Computed values

## Li₃Pd₂CuH₉ (lithium palladium copper hydride) (P-3m1, trigonal)
linear response in PBEsol results
electron-phonon coupling λ: 0.62

## Pd₃BiTe (palladium bismuth telluride) (R3, rhombohedral)
linear response in r²SCAN results
electron-phonon coupling λ: 0.51

## WMo₃Re₄ intermetallic (Pmm2, orthorhombic)
linear response in r²SCAN results
electron-phonon coupling λ: 1.46

## LiScRhH6 (F-43m), spin-orbit: if heavy
linear response in r²SCAN results
electron-phonon coupling λ: 0.48

## kotulskite (PdTe) (P6₃/mmc, hexagonal)
linear response in PBEsol results
electron-phonon coupling λ: 0.72
experiment: electron–phonon coupling constant 0.7 (polycrystal, by McMillan's formula, McMillan formula from Tc and a Debye temperature of 200 K)

## HfZrN2 (R-3m)
linear response in r²SCAN results
electron-phonon coupling λ: 0.87

## Tc₇N (technetium nitride) (R-3, rhombohedral)
linear response in PBEsol results
electron-phonon coupling λ: 0.91

## ScZrN₂ (scandium zirconium nitride) (R-3m, rhombohedral)
linear response in r²SCAN results
electron-phonon coupling λ: 0.51

## YSc₂Zr₂N₅ (yttrium scandium zirconium nitride) (R-3m, rhombohedral), spin-orbit: if heavy
linear response in r²SCAN results
electron-phonon coupling λ: 0.50

## Y₂CuSi₃ (yttrium copper silicide) (P-6m2, hexagonal), spin-orbit: if heavy
linear response in r²SCAN results
electron-phonon coupling λ: 0.42

## Ba₃SrSi₈ (barium strontium silicide) (P-3m1, trigonal)
linear response in PBEsol results
electron-phonon coupling λ: 0.34

## Mo2Tc (P42/mmc)
linear response in r²SCAN results
electron-phonon coupling λ: 1.19

## rock-salt YS, spin-orbit: if heavy
linear response in r²SCAN results
electron-phonon coupling λ: 0.71

## Pd₄Cu₂AgH₃ (palladium copper silver hydride) (I4mm, tetragonal), spin-orbit: if heavy
linear response in r²SCAN results
electron-phonon coupling λ: 0.43

## ScGa (Pm-3m), spin-orbit: if heavy
linear response in r²SCAN results
electron-phonon coupling λ: 0.24

## In₄O (indium oxide) (P-3m1, trigonal), spin-orbit: if heavy
linear response in r²SCAN results
electron-phonon coupling λ: 0.95